Calculated properties

According to WC, Ga6PSb5 [Pmmm, orthorhombic] has a calculated VBM–CBM gap of 0.00 eV. At the DFT-HSE06 level, K2BaSnI6 [R3, rhombohedral] shows an average electron effective mass of 0.84 m₀. According to MACE-MPA-0 (machine-learned potential), USiS [P4/nmm, tetragonal] has a volume of 18.7 Å3/atom. In the lab, it shows a volume of 19.59 Å³/atom (diffraction). According to GAM, MnIr4Ge6 [I-42m, tetragonal] (remark: not the ground state) has a net magnetic moment μ of 0.44 μB per atom. At the DFT (LDA) level, Pb3HgZn3S7 [R3m, rhombohedral] shows an average electron effective mass of 0.76 m₀. According to DFT-PBEsol, Heusler ZrRu2Sn has a crystal density of 10.47 g/cm^3, an average nearest-neighbor distance ⟨d_NN⟩ of 2.769 Å, a length of lattice vector a of 6.394 Å and a mean distance d_avg of the 8 nearest atoms from the Ru site of 2.769 Å. At the DFT-r2SCAN level, La2Al4Si4ON [P4/mmm, tetragonal] (in the La2Rh4Si4ON lattice) shows a mean density of states in a window of roughly ±0.4 eV centred on E_F of 0.507 states/eV per atom. At the PBEsol+SOC level, Sr2LaRuO6 [P-1, triclinic] shows a net magnetic moment μ of 0.30 μB per atom. At the SG4 level, Be2Zn5S5Se2 [R3m, rhombohedral] shows an orientationally averaged effective hole mass (harmonic average) of 0.390 m₀. According to optB88-vdW, TiCr2 [Fd-3m, cubic] (under 16 GPa pressure) has a calculated VBM–CBM gap of 0.00 eV. At the optB88-vdW level, CaZn [Pm-3m, cubic] shows a mean density of states in a window of roughly ±0.4 eV centred on E_F of 0.632 states/eV per atom. According to DFT (LDA), Mo3VS3Se5 [P3m1, trigonal] has a net magnetic moment μ of 0.03 μB per atom. According to DFT-HSE06, Ti2InC [R3m] has a mean density of states in a window of roughly ±0.2 eV centred on E_F of 0.228 states/eV per atom and a Fermi-surface average of v_F of 5.958 10⁵ m/s. At the HSE06+D3 level, CS2 [Cmce, orthorhombic] (under 1 GPa pressure) (remark: doubtful: two programs disagree under rev-vdW-DF2) shows a length of lattice vector a of 6.200 Å. In the lab, CS2 (Cmce) shows a = 6.344, b = 5.524, c = 8.997 Å (single crystal, 143 K, single-crystal X-ray diffraction, on the paper's own axes). According to SevenNet-l3i5 (machine-learned potential), NiSi [C2, monoclinic] has a formation enthalpy of -0.33 eV per atom. Measurements on NiSi (Pnma) find a formation enthalpy of -20.5 kcal/mol (298 K). At the DFT-PBEsol level, ordered Hf0.5Zr0.5B2 [P6/mmm, hexagonal] (-3% (10-10) biaxial strain) shows a volume of 9.4 Å3/atom.